{"compound": "MgBe2N2", "space_group": "P-3m1", "method": "r²SCAN", "electronic contribution to the dielectric constant from r2SCAN": 4.37}
{"compound": "ordered Ga0.75Al0.25N", "space_group": "P-4m2", "system": "neutral vacant N site (Va_N), N-rich conditions", "method": "r²SCAN", "defect formation enthalpy ΔH_f [eV]": 4.11}
{"compound": "SrGe7N10", "space_group": "Pc", "method": "an optimally tuned hybrid with spin-orbit coupling", "computed band gap [eV]": 4.18}
{"compound": "MgCd2Se2S", "space_group": "Cc", "method": "r²SCAN", "G-modulus [GPa]": 16, "Young's modulus E [GPa]": 45}
{"compound": "GeSb2Te4", "space_group": "R3m", "method": "the study of doping limits (r2SCAN+rVV10, against HSE06's band edges)", "n-type doping limit below the conduction band minimum [eV]": 0.619, "E_F − E_V at the p-type doping limit [eV]": -0.13}
{"compound": "YTe3", "space_group": "Cmcm", "system": "(010)-oriented surface", "method": "rev-vdW-DF2", "work function [eV]": 5.01}
{"compound": "ThAl3", "space_group": "P63/mmc", "system": "(10-11)-oriented surface", "method": "PBEsol", "surface energy γ [J/m²]": 1.42}
{"compound": "Pb8Ti8O23", "space_group": "Pm", "system": "neutral vacant O site (Va_O)", "method": "r2SCAN+U", "net moment change per monovacancy (ΔM_vac) [μB]": 0.00}
{"compound": "V2SiO5", "space_group": "P-1", "system": "neutral O vacancy", "method": "r²SCAN", "net moment change per monovacancy (ΔM_vac) [μB]": 0.00}
{"compound": "Cs2Sn2O3", "space_group": "I213", "method": "HSE06", "computed band gap [eV]": 2.21}
{"compound": "orthorhombic Ni2Si", "system": "Co interstitial defect (Co_i)", "method": "r²SCAN", "remark": "with the framework broken", "binding energy of an extra cobalt atom to the host lattice [eV]": -3.12}
{"compound": "HfPd3", "space_group": "Pm-3m", "method": "r²SCAN", "E_form [eV/atom]": -0.86, "experiment": "HfPd3 (P63/mmc): formation enthalpy = -354 kJ/mol"}
{"compound": "BaPd4P2", "space_group": "P42/mnm", "method": "r²SCAN", "density ρ [g/cm^3]": 8.36, "ΔE vs. competing phases [meV per atom]": 70, "cohesive energy [eV/atom]": 4.31, "total density of states (TDOS) at E_F [per eV per atom]": 0.48}
{"compound": "Ti3SiC2", "space_group": "P63/mmc", "system": "neutral Si vacancy", "method": "r²SCAN", "net moment change per monovacancy (ΔM_vac) [μB]": 0.00}
{"compound": "double perovskite Ba2YSbO6", "space_group": "Fm-3m", "method": "HSE06", "computed band gap [eV]": 5.83}
{"compound": "K2NaGaP2", "space_group": "Ibam", "method": "the study of doping limits (r2SCAN, against HSE06's band edges)", "n-type doping limit below the conduction band minimum [eV]": 0.27, "E_F − E_V at the p-type doping limit [eV]": 0.09}
{"compound": "MnFeAl4", "space_group": "P4/mmm", "system": "double counting: fixed, kelvin: 600", "method": "r2SCAN+DMFT at 600 K with a fixed double counting", "relative DMFT spectral weight of the magnetic ions at the poorer gap edge (taken as 0 for no gap or a gap set by a wide band) [%]": 0.00}
{"compound": "ordered BeTe0.5Se0.5", "space_group": "I-42d", "method": "r2SCAN+rVV10", "density ρ [g/cm^3]": 4.73, "ΔE vs. competing phases [meV per atom]": 27, "cohesive energy [eV/atom]": 3.91}
{"compound": "MgFeGaO4", "space_group": "Imma", "method": "HSE06", "computed band gap [eV]": 3.45}
{"compound": "AgZnGaS3", "space_group": "Cm", "method": "an optimally tuned hybrid (PBE-based)", "tuned short-range exact-exchange admixture [%]": 28.5, "spread of the Wannier function used for tuning [Å²]": 2.12}
{"compound": "Ni2Zn11", "space_group": "I-43m", "method": "r²SCAN", "G-modulus [GPa]": 55, "Young's modulus E [GPa]": 142}
{"compound": "BaCu3Si2", "space_group": "Cmcm", "system": "(001) surface", "method": "r²SCAN", "work function [eV]": 3.01}
{"compound": "Ge3Te4", "space_group": "R-3m", "system": "(0001)-oriented surface, slab: large", "method": "the study of adsorption in HSE06+D4 (starting from r2SCAN+rVV10's structures)", "adsorption energy E_ads of CO calculated using HSE06 with the D4 dispersion correction [eV]": -0.12}
{"compound": "AcNiIn", "space_group": "C2/m", "system": "(100) surface, slab: large", "method": "r²SCAN", "hydrogen adsorption energy calculated with the r²SCAN functional [eV]": -0.357, "r2SCAN-calculated adsorption energy E_ads for CO [eV]": -0.74, "E_ads(H) − E_ads(CO) (r²SCAN) [eV]": 0.39}